{"compound": "GeO7Sc2Si", "space_group": "#12", "system": "C2/m order with 100% unlike pairs", "method": "DFT (LDA)", "effective mass of electrons [m_e]": 1.98}
{"compound": "GeNi2Pt2Si3", "space_group": "#6", "system": "-1% biaxial strain in the (010) plane", "method": "DFT (LDA)", "electronic DOS in a window of about ±0.2 eV centered on the Fermi energy [states/eV per atom]": 0.331}
{"compound": "AuIn3", "space_group": "P4/mmm", "method": "DFT (PBE)", "theoretical density [g cm⁻³]": 9.111, "mean distance to the closest neighbouring atom [Å]": 3.089, "cell parameter a [Å]": 3.315, "unit-cell edge length c [Å]": 8.978, "average nearest-neighbor distance at the 12-coordinate Au site [Å]": 3.115}
{"compound": "B1 CSi", "method": "DFT (PBE)", "remark": "doubtful: it includes the strain energy of another functional's geometry", "energy relative to the P63mc (form 1) phase [meV per atom]": 770.5}
{"compound": "SbSmTe", "space_group": "#129", "method": "DFT (PBE)", "volume per atom [Å³ per atom]": 30.3}
{"compound": "beryllium fluoride BeF2", "space_group": "#225", "method": "DFT (PBE)", "frequency of the lowest Γ-point optical mode (negative values denote imaginary frequencies) [cm-1]": -344.8, "⟨ε_∞⟩": 2.540, "long-wavelength index of refraction (isotropic average)": 1.594, "birefringence (n_e − n_o)": 0.000, "lab value": "BeF2 (amorphous): refractive index 1.275 (at 589 nm)"}
{"compound": "yttrium indium nitride YInN2", "space_group": "#129", "method": "DFT (PBE)", "cell parameter a [Å]": 3.443, "unit-cell edge length c [Å]": 9.420, "theoretical density [g cm⁻³]": 6.893, "mean distance to the closest neighbouring atom [Å]": 2.308, "d_min(In–first shell) [Å]": 2.247, "d_max from In to its first coordination shell [Å]": 2.435}
{"compound": "Co-Au-Sn compound CoAuSn8", "space_group": "#21", "method": "DFT (PBE)", "remark": "doubtful: it includes the strain energy of another functional's geometry", "formation energy per atom [eV per atom]": -0.05}
{"compound": "N2Na4ReS", "space_group": "#123", "method": "SCAN", "electronic DOS in a window of about ±0.2 eV centered on the Fermi energy [states/eV per atom]": 0.173}
{"compound": "B1 BaO", "system": "at 4 GPa", "method": "revTPSS", "m_h* (harmonic average over directions) [m_e]": 0.969}
{"compound": "CaCu3Ti4O12", "space_group": "Im-3", "system": "-1.5% biaxial strain in the (111) plane", "method": "DFT (PBEsol)", "electronic DOS in a window of about ±0.4 eV centered on the Fermi energy [states/eV per atom]": 0.168, "spin polarization near the Fermi level [%]": 2.90, "maximum atom-resolved spin moment [μ_B]": 0.533, "strain energy [meV per atom]": 5.675, "mean in-plane stress (negative in compression) [GPa]": -5.869, "lab value": "unstrained CaCu3Ti4O12 (perovskite-like, Im-3): ordered moment 1 μB (powder, for Cu, neutron diffraction)"}
{"compound": "O3Se3TeW", "space_group": "#35", "system": "at 1 GPa", "method": "DFT (PBE)", "electronic DOS in a window of about ±0.2 eV centered on the Fermi energy [states/eV per atom]": 0.611}
{"compound": "In", "space_group": "#139", "method": "DFT (PBEsol)", "volume per atom [Å³ per atom]": 25.3, "lab value": "volume 25.49 Å³/atom (diffraction)"}
{"compound": "SrMnBi2", "space_group": "I-4m2", "system": "+1.5% uniaxial strain along [110]", "method": "DFT (PBE)", "magnetic moment per atom [Bohr magnetons per atom]": 0.00}
{"compound": "Ca2HfZrO6", "space_group": "P4/mmm", "method": "DFT (PBE)", "theoretical density [g cm⁻³]": 5.295, "mean distance to the closest neighbouring atom [Å]": 2.226, "cell parameter a [Å]": 5.826, "unit-cell edge length c [Å]": 4.119, "average nearest-neighbor distance at the 12-coordinate Ca site [Å]": 2.913}
{"compound": "orthorhombic ZnSiN2", "space_group": "Pna21", "system": "+1.5% uniaxial strain along [010]", "method": "DFT (PBE)", "d_max from Si to its first coordination shell [Å]": 1.769, "average strain perpendicular to the loading direction [%]": -0.372}
{"compound": "K2MnCoF6", "space_group": "P4/mmm", "method": "DFT (PBEsol)", "remark": "not the ground state", "volume per atom [Å³ per atom]": 13.7}
{"compound": "KBiTi2O6", "space_group": "I-42m", "method": "DFT (PBEsol)", "calculated smallest direct gap [eV]": 2.163, "lab value": "K0.5Bi0.5TiO3 (alloy, P4mm): optical gap 3.01 eV (ceramic, direct-gap Tauc plot, UV-visible Tauc plot)"}
{"compound": "AgInCuSn", "space_group": "Pmn21", "method": "DFT (PBEsol)", "electronic DOS in a window of about ±0.2 eV centered on the Fermi energy [states/eV per atom]": 0.357}
{"compound": "Br2K5N", "space_group": "#123", "method": "DFT (r2SCAN)", "remark": "doubtful: it includes the strain energy of another functional's geometry", "formation energy per atom [eV per atom]": -0.75}
{"compound": "zircon-type ScPO4", "space_group": "I41/amd", "system": "+1.5% uniaxial strain along [110]", "method": "PET-OMat-S (machine-learned potential)", "strain energy [meV per atom]": 0.801, "σ_uniaxial (tensile > 0) [GPa]": 1.563}
{"compound": "tungsten vanadium oxide WVO4", "space_group": "#65", "system": "spins alternating (010) planes", "method": "DFT (PBEsol)", "magnetic moment per atom [Bohr magnetons per atom]": 0.00}
{"compound": "AsScSe2Te2", "space_group": "#187", "method": "rev-vdW-DF2", "volume per atom [Å³ per atom]": 26.7}
{"compound": "indium gallium antimonide In2GaSb3", "space_group": "#156", "system": "-3% uniaxial strain along [0001]", "method": "SevenNet-l3i5 (machine-learned potential)", "strain energy [meV per atom]": 4.074, "σ_uniaxial (tensile > 0) [GPa]": -1.241}